Benchmark for Rh3Te2 (Cmcm)

Volume
- calculated, DFT-r2SCAN: 18.03 Å³/atom
- calculated, DFT-PBE: 18.39 Å³/atom
- calculated, r2SCAN+rVV10: 17.83 Å³/atom
- calculated, PET-OMat-S (machine-learned potential): 18.28 Å³/atom
- calculated, DFT-PBEsol: 17.62 Å³/atom
- calculated, vdW-DF3-opt2: 18.09 Å³/atom
- experiment: 17.70 Å³/atom (diffraction)